hexagonal CrSnO2 (P6_3/mmc, No. 194); DFT (r2SCAN); formation energy from the elements -1.8 eV/atom
Mg2Ti2Au2AgZn (P-4m2); DFT-PBEsol; lowest ω_opt(Γ) (< 0 if imaginary) 41.44 cm-1; ab-plane electron-phonon resistivity at room temperature 25.86 μΩ cm; phonon-limited electrical resistivity ρc at room temperature 28.10 μΩ cm; λep 0.231; electron mean free path (EMFP) at room temperature 8.013 nm
tetragonal AuPd2Sn (P4/mmm, No. 123), keeping the AuAg2Sn lattice; DFT-PBEsol; average nearest-neighbor distance 2.918 Å; average nearest-neighbor distance at the 12-coordinate Pd site 2.956 Å
tetragonal Fe2RuZn3 (P4/mmm, No. 123); HSEsol (remark: doubtful: the cell isn't fully relaxed); calculated band gap 0.0 eV
trigonal barium metatantalate (BaTa2O6) (P-31m, No. 162), +1.5% biaxial strain parallel to (11-20); DFT-PBEsol (remark: without LO-TO splitting); highest Γ-point phonon frequency 754 cm-1
tetragonal Sr4BaTe5 (I4/mmm, No. 139); DFT-PBEsol (remark: without LO-TO splitting); highest Γ-point phonon frequency 140 cm-1
orthorhombic Y2ScGaN4 (Pmmm, No. 47); vdW-DF3-opt2; lowest ω_opt(Γ) (< 0 if imaginary) -208.6 cm-1
tetragonal SrPtPdGa2 (I-4m2, No. 119); DFT-PBEsol; formation energy from the elements -0.8 eV/atom
tetragonal Pd3CoAg2 (P4/mmm, No. 123); hybrid DFT (HSE06); calculated band gap 0.0 eV
SbSeI (P63mc); HSE06+D3(BJ); calculated band gap 1.6 eV; vs experimental value: SbSeI (Pnma): band gap = 1.71 eV
trigonal MgLaCuP2 (P3m1, No. 156); OFR2; mean atomic volume 20 Å³/atom
monoclinic Sn7S2Se2Te3 (C2/m, No. 12); optPBE-vdW; formation energy from the elements -0.4 eV/atom